DFT results

EAM (force field) run on Ti3Co2Au3 (P-62m) finished: lowest Γ-point phonon frequency excluding acoustic modes (imaginary reported as negative) = 43.85 cm-1
rev-vdW-DF2 run on PbC4O4 (I41/amd), neutral O interstitial, 36-atom cell finished: net magnetic moment of the simulation cell (spin only) = 1.999 Bohr magnetons, maximum local spin moment = 1.288 Bohr magnetons
LDA run on tetragonal ordered AlAs0.75Sb0.25 (I-42m), sulfur dopant on an arsenic site (site 1 of 2), 1 in 15 (remark: doubtful: it includes the strain energy of another functional's geometry) finished: energy of substitution = 0.04 eV
GGA-PBEsol run on tetragonal Al4 Ir2 Ni1 Pt1 (P4mm), (110) slab, 4.2 Å film finished: work function Φ = 4.99 eV
GGA-PBEsol run on orthorhombic Au1 Cu4 La2 Si3 (C222), indium dopant on a silicon site (4-fold site), 1 in 9 finished: electronic density of states near the Fermi level (within about 0.4 eV) = 0.463 states/eV per atom
rev-vdW-DF2 run on monoclinic Hf1 Pt1 S4 (C2/m) finished: E_f = -1.08 eV per atom
GGA-PBEsol run on cubic Bi1 Ir1 Sc1 (F-43m), (110) slab, 9.0 Å film finished: electronic density of states near the Fermi level (within about 0.2 eV) = 0.790 states/eV per atom
PET-OMat-S (machine-learned potential) run on cubic Rh1 Sb1 Zn1 (F-43m), (110) slab, 17.1 Å film finished: surface energy γ = 0.81 J/m2
HSE06+BSE run on monoclinic F6 In2 Ti1 (C2/m), (010) slab, 3.8 Å film finished: ground-state direct-exciton binding energy = 2.549 eV, energy of the lowest optically active exciton = 1.407 eV
HSE run on orthorhombic ordered La2S0.5Se2.5 (Immm), (100) slab, 4.3 Å film finished: electron affinity = 2.73 eV
HISS run on rhombohedral C4 Mo1 Nb1 Ti2 (R-3m) finished: calculated band-gap energy = 0.00 eV
r²SCAN run on cubic Cd1 Ge1 Li2 (Fm-3m), neutral cadmium vacancy, 32-atom cell, from the pure elements (remark: doubtful) finished: formation energy = 0.23 eV
r²SCAN+D3(BJ) run on monoclinic Pt1 S1 Te1 (Cm) finished: average distance from Te to its 3 nearest neighbors = 2.666 Å
EAM (force field) run on tetragonal Cu5 Ni2 Pt1 (I4/mmm) finished: B0 = 158 GPa
GGA-PBEsol run on Cs3RbNa2As2 (P3m1) finished: lowest Γ-point phonon frequency excluding acoustic modes (imaginary reported as negative) = 35.81 cm-1
HSE06+D3(BJ) run on triclinic S1 Se7 Sn2 Ti2 (P1), neutral tin vacancy (next to 6 Se), 36-atom cell, from the pure elements (remark: doubtful: it includes the strain energy of another functional's geometry) finished: formation energy = 2.60 eV
HSE run on monoclinic Ca3 In8 Mg3 (C2/m), neutral magnesium vacancy (next to 4 In and 4 Mg), 28-atom cell, from the pure elements (remark: doubtful: it includes the strain energy of another functional's geometry) finished: formation energy = 0.71 eV
PET-MAD-S 1.6 (machine-learned potential) run on MgInSnBi (P4mm) (remark: without LO-TO splitting) finished: top zone-centre optical mode = 183 cm-1
GGA-PBEsol run on Ag2 Ba3 Sn2, (001) film, about 8 Å thick (on the ordered crystal's own axes), with In for the outermost Sn finished: mean nearest-neighbour (NN) spacing = 3.012 Å, thickness t measured between outermost atomic centres = 5.625 Å, distance from a substituted site to the nearest host atom in the film = 2.732 Å
SCAN run on L10 CoPt (P4/mmm) finished: electronic density of states near the Fermi level (within about 0.4 eV) = 0.818 states/eV per atom, spin polarization ratio near the Fermi energy = -61.16 %, maximum local spin moment = 2.202 Bohr magnetons [lab value: ordered moment 1.7 μB (for Co, on a powder)]
GGA-PBEsol run on B33 ZrAl, hafnium dopant on a zirconium site, 1 in 12 finished: energy of substitution = 0.14 eV
PET-OMat-S (machine-learned potential) run on orthorhombic PbO, rhenium dopant on a lead site, 1 in 16 (remark: doubtful: it includes the strain energy of another functional's geometry) finished: energy of substitution = 2.22 eV
HSE run on hexagonal C2 In1 S1 Sc4 (P-6m2), silicon dopant on an indium site, 1 in 4 finished: electronic density of states near the Fermi level (within about 0.4 eV) = 0.138 states/eV per atom
HSE run on tetragonal La1 Se1 Sn1 (I4/mmm), neutral selenium-on-tin antisite, 30-atom cell, from the pure elements (remark: doubtful: it includes the strain energy of another functional's geometry) finished: formation energy = -1.35 eV
TASK run on monoclinic O3 Te1 (C2/m), sheet, 2 layers finished: electron affinity = 5.83 eV
r²SCAN run on RhCo2Ni (I4/mmm) finished: electronic density of states near the Fermi level (within about 0.2 eV) = 0.790 states/eV per atom, average vF = 3.504 10⁵ m/s, spin polarization ratio near the Fermi energy = -62.23 %, maximum local spin moment = 2.097 Bohr magnetons
r²SCAN-L run on monoclinic Mo3 Na2 O16 Te3 (C2), neutral oxygen vacancy (site 6 of 8), 24-atom cell finished: net magnetic moment of the simulation cell (spin only) = 0.000 Bohr magnetons, maximum local spin moment = 0.777 Bohr magnetons
HSE run on orthorhombic Ga1 Rh3 (Pmmn), (100) slab, 4.4 Å film finished: calculated band-gap energy = 0.00 eV
HISS run on monoclinic Al1 N5 Sc2 Y2 (C2/m), (100) slab, 14.1 Å film finished: ionization energy = 3.01 eV
GGA-PBEsol run on monoclinic Be1 I3 Rb1 (C2/m) finished: B0 = 9 GPa
r²SCAN run on rhombohedral As1 Au3 Cs1 Rb2 Sb1 (R3m) finished: S-wave velocity of the polycrystalline material = 1.125 km/s, elastic Debye temperature θD = 116.7 K
r²SCAN+D3(BJ)+SOC run on hexagonal C2 Sc4 Se1 Sn1 (P-6m2), (11-20) slab, 8.5 Å film finished: ionization energy = 3.69 eV